First-principles data

formula  symmetry  case  theory  remark  result  expt.
Hf2WC3  R-3m  -  r²SCAN  -  magnetic moment per atom 0.00 μB/atom  -
MgBe3O4  Pmn21  -  DD-RSH-CAM  -  calculated excess of the smallest direct bandgap over the fundamental bandgap at the DD-RSH-CAM level 0.00 eV  -
NaSbTe2  No. 166  -  r2SCAN+rVV10  -  modulus of rigidity (G) 20 GPa; modulus of elasticity 51 GPa  -
Al5Ga6MgNb3O24  No. 8  -  r²SCAN  -  ΔHf -2.70 eV atom⁻¹  -
titanium tungsten oxide (TiWO4)  No. 12  (110)-oriented surface  r2SCAN+rVV10  perhaps lowered by a distortion  surface formation energy 1.43 J/m²  -
BiCFO3  No. 38  (013)-oriented surface  r2SCAN+rVV10  may be polar  surface formation energy 0.65 J/m²  -
HBO2 (metaboric acid)  No. 1  -  r²SCAN  -  compression modulus 75 GPa  -
strontium antimonide (SrSb3)  No. 12  -  HSE06 with spin-orbit coupling  -  Eg (HSE06+SOC) 0.00 eV; E_inv (HSE06, negative for inverted bands) -0.62 eV; topological gap (HSE06) 0.00 eV  -
AgGeMg2PdSb  No. 160  -  r2SCAN+rVV10  -  difference in reflectivity between polarization directions at a wavelength of 633 nm 2 points; redness minus yellowness (a* − b*) 54  -
InBi2  P6/mmm  -  r2SCAN+rVV10  -  magnetic moment per atom 0.00 μB/atom  -
TmY7Ac8O24  P1  -  r²SCAN  -  ΔHf -3.70 eV atom⁻¹  -
potassium copper selenide (KCu4Se3)  No. 123  -  r²SCAN  -  calculated bandgap energy 0.00 eV  band gap = 0 eV (metallic, no gap)
In2B3Se3  P-1  -  r²SCAN  -  volumetric mass density 3.21 g/cc; formation energy with respect to competing phases 55 meV per atom; E_coh 4.25 eV atom⁻¹  -
C3MgN10Si4  No. 3  (100)-oriented surface  r²SCAN  -  surface formation energy 1.25 J/m²  -
perovskite praseodymium scandate  -  -  r²SCAN  -  volumetric mass density 5.91 g/cc; formation energy with respect to competing phases -60 meV per atom  density = 5.965 g/cm³ (perovskite, from unit-cell volume)
BiRhTe  P213  -  r²SCAN  -  modulus of rigidity (G) 60 GPa; modulus of elasticity 150 GPa  -